DFT results

We ran HSE06 hybrid DFT on a (010) slab of HfVO₄ (~13 Å thick ({110} of the parent tetragonal lattice), outermost O replaced by S) and found that its computed band-gap energy is 0.0 eV.
When Ge substituting for As in Ga3AsSb2 [P3m1] (1 in 4) is calculated with DFT (PBE), the substitution energy is 0.7 eV.
We ran PET-OMAD-S (machine-learned potential) on an In atom occupying a Si lattice site (In(Si)) (site 1 of 5) in SnSi₅Ge₅C [No. 6] (sublattice concentration 1/10) and found that its substitution energy is -0.6 eV.
When a freestanding sheet of InGaSeTe [No. 160] (2 layers thick) is calculated with optB88-vdW, the computed band-gap energy is 0.2 eV.
When a P atom occupying an As lattice site (P(As)) in rock-salt tin arsenide [No. 225] (sublattice concentration 1/16) is calculated with DFT (PBE), the density of electronic states g(E) within roughly 0.4 eV on either side of the Fermi level is 0.374 states/eV per atom.
We ran PBEsol+D3(BJ) on the AuAlGa (110) surface [No. 216] (film 6.4 angstroms in thickness) and found that its density of electronic states g(E) within roughly 0.2 eV on either side of the Fermi level is 0.380 states/eV per atom.
When Se [P3121] is calculated with HSE06@PBE, the computed widest band gap in the vicinity of the Fermi level is 1.016 eV and the computed ε(lowest unoccupied) − ε(highest occupied) is 1.016 eV. When it is measured, the band gap is 1.8 eV (hexagonal selenium, quoted experimental value).
We ran DFT (PBE) on a C atom occupying a N lattice site (C(N)) (next to 1 In, 2 Sc and 3 Y) in Y₂ScInN₄ [No. 119] (sublattice concentration 1/16) (remark: doubtful) and found that its net spin magnetisation per cell is 0.405 μB and its maximum local spin moment is 0.113 μB.
When the zinc-blende SiGe (110) surface (9.9 Å film with H-terminated surfaces) is calculated with DFT-LDA, the electron affinity is 3.3 eV.
We ran DFT-LDA on the Hf₃Ge₂ (100) surface [No. 127] (film 10.7 angstroms in thickness) and found that its density of electronic states g(E) within roughly 0.2 eV on either side of the Fermi level is 0.918 states/eV per atom.
We ran GFN1-xTB (tight binding) on the neutral Mo vacancy (V(Mo)) in NbMoS₄ [No. 187] (24 atoms/cell) and found that its density of electronic states g(E) within roughly 0.4 eV on either side of the Fermi level is 0.798 states/eV per atom.
When Ga substituting for Sn in ZrSnS2Se2 [P3m1] (1 in 4) is calculated with r2SCAN+D3(BJ) (remark: doubtful), the net spin magnetisation per cell is 0.068 μB and the maximum local spin moment is 0.012 μB.
We ran DFT (PBE) on the (010) surface of WMo [Cmmm] (11.2 Å film) (remark: doubtful) and found that its density of electronic states g(E) within roughly 0.2 eV on either side of the Fermi level is 0.748 states/eV per atom.
We ran r2SCAN meta-GGA on the neutral P self-interstitial (Pᵢ) in Al₃NPSb [No. 8] (36-atom supercell, elemental reference states) and found that its ΔEf is 1.4 eV.
We ran DFT (PBE) on the Cs₂Ni₃Se₄ (110) surface [No. 69] (film 5.4 angstroms in thickness) and found that its computed band-gap energy is 0.0 eV.
We ran vdW-DF-C09 on the CoNiSi₂ (100) surface [No. 31] (film 9.5 angstroms in thickness) (remark: doubtful: it includes the strain energy of another functional's geometry) and found that its surface energy γ is 2.6 J m-2.